Crystal  Symmetry  Case  Functional  Remark  Result  experiment
W₂FeB₂  Immm, No. 71  -  r2SCAN meta-GGA  -  shear modulus 200 GPa; Young's modulus 496 GPa  -
ScNbNi₆(0001) slab  P6₃/mmc, No. 194  -  RPBE  on the ScNi3 side of (0001), O next to Sc, H to Ni  energy of H2O's fragments side by side in RPBE -1.01 eV  -
LiTaO2  P63/mmc  interstitial F  r2SCAN meta-GGA  -  volume that one added F atom takes up 18.9 Å³; change of the cell's net moment with one F atom added 0.00 μB  -
W3B2  P4/mbm  -  r2SCAN meta-GGA  −1.21 eV on another face  adsorption energy of H2O by r2SCAN -0.81 eV  -
Ti₄ZnGa₁₁  P4mm, No. 99  -  r2SCAN meta-GGA  −0.41 eV on another face  adsorption energy of H by r2SCAN -0.09 eV  -
Cs₂HfS₃  Cmcm, No. 63  -  r2SCAN meta-GGA  -  density 4.44 g/cm³; energy above competing phases -79 meV/atom; cohesive energy 4.54 eV/atom  -
Zr4PtAl  I422  (101) surface  r2SCAN meta-GGA  -  surface energy 1.76 J/m2  -
CsCuSe  Pmma, No. 51  -  r2SCAN meta-GGA  -  electron mass in the lightest direction 0.19 mₑ; electron mass in the heaviest direction 0.69 mₑ; electrons' distance to the next band at their edge 0.68 eV; electrons' least distance to the next band, among the states near their edge 0.65 eV; distance from the electrons' edge to the other spin's 0.00 eV; hole mass in the lightest direction 0.65 mₑ  -
Na₂UTiO₆  R3, No. 146  -  r2SCAN meta-GGA  -  shear modulus 28 GPa; Young's modulus 75 GPa  -
Ba₂MnO₄  I4/mmm, No. 139  -  r2SCAN meta-GGA  -  elongation of the equilibrium shape 1; flatness of the equilibrium shape 2.084; share of the equilibrium shape on its main form of face 52 %; mean surface energy of the equilibrium shape 0.59 J/m²; formation energy of a 5 nm particle -2.576 eV per atom  -
Co₆Si₂B  Imm2, No. 44  -  r2SCAN meta-GGA  -  density 7.74 g/cm³; cohesive energy 5.12 eV/atom; states at Fermi level 0.523 per eV per atom  -
double perovskite Sr₂MgUO₆(110) slab  -  -  r2SCAN meta-GGA  -  surface energy 1.14 J/m2  -
AgPb₁₁Sn₄Te₁₆  P1, No. 1  -  HSEsol  -  net moment 0.00 μB/atom  -
Mg8Se7S  F-43m  -  HSE06 hybrid DFT  -  calculated band gap with spin-orbit coupling 3.51 eV  -
Cu₂MgGeSe₄  I-4, No. 82  -  r2SCAN meta-GGA  -  electronic permittivity by r2SCAN 9.95  -
InTi₃N₂(10-10) slab  P6₃/mmc, No. 194  -  RPBE  -  adsorption energy of N by RPBE -0.97 eV  -
Y₂₄Al₇OsO₄₈  Cm, No. 8  -  PBE0  the magnetic order is undecided  net moment 0.01 μB/atom  -
iridarsenite (IrAs2)  P21/c  -  HSE06 hybrid DFT  -  calculated least direct gap 1.61 eV  -
MgAl(HAsO₄)(AsO₄)·2H₂O  P2₁, No. 4  -  r²SCAN+rVV10  -  density 3.10 g/cm³; energy above competing phases 22 meV/atom; cohesive energy 4.46 eV/atom  -
TlGaTe2  I4/mcm  -  r²SCAN+rVV10  -  shear modulus 17 GPa; Young's modulus 43 GPa  -
Gd₃Pd₅  Cmcm, No. 63  -  r2SCAN meta-GGA  -  elongation of the equilibrium shape 1.04; flatness of the equilibrium shape 1.02; share of the equilibrium shape on its main form of face 30 %; mean surface energy of the equilibrium shape 1.253 J/m²; formation energy of a 5 nm particle -0.674 eV per atom; sphericity of the equilibrium shape 0.96  -
Hf₃ZrO(021) slab  Cm, No. 8  -  r²SCAN+rVV10  -  surface energy 2.24 J/m2  -
DyY₂Ni  Pnma, No. 62  -  r2SCAN meta-GGA  -  bulk modulus 52 GPa  -
CdZnTe₂  I-42d, No. 122  no spin  r2SCAN meta-GGA  -  calculated least direct gap 1.41 eV  -
Ag₂PbHgSe₃S(010) slab  Cm, No. 8  -  r²SCAN+rVV10  -  surface energy 0.41 J/m2  -
Pt7In  Fm-3m  (110) surface  r2SCAN meta-GGA  -  surface energy 1.69 J/m2  -
KSnSb  P63mc  -  HSE06+D3  -  volume 34.1 Å³/atom  volume = 35.89 Å³/atom (diffraction)
LiMgAlH₆  P321, No. 150  -  HSE06 hybrid DFT  -  net moment 0.00 μB/atom  -
Sr₃B₂S₆  R-3c, No. 167  -  an estimate of Ce³⁺'s light (r²SCAN+U ΔSCF and a learned potential's force constants)  -  estimated Stokes shift of Ce³⁺ 0.15 eV; estimated width of each of Ce³⁺'s two emission bands at 300 K 151 meV  -
Sr₅Bi₃O  I4/mcm, No. 140  -  r²SCAN+rVV10  -  elongation of the equilibrium shape 1.1; flatness of the equilibrium shape 1; mean surface energy of the equilibrium shape 0.664 J/m²; formation energy of a 5 nm particle -1.390 eV per atom; sphericity of the equilibrium shape 0.94  -
As₂Te₃O₁₁  P-1, No. 2  -  r²SCAN+rVV10  -  shear modulus 21 GPa; Young's modulus 53 GPa  -
Rh₅Al₂As(110) slab  Pbam, No. 55  -  r2SCAN meta-GGA  -  surface energy 1.99 J/m2  -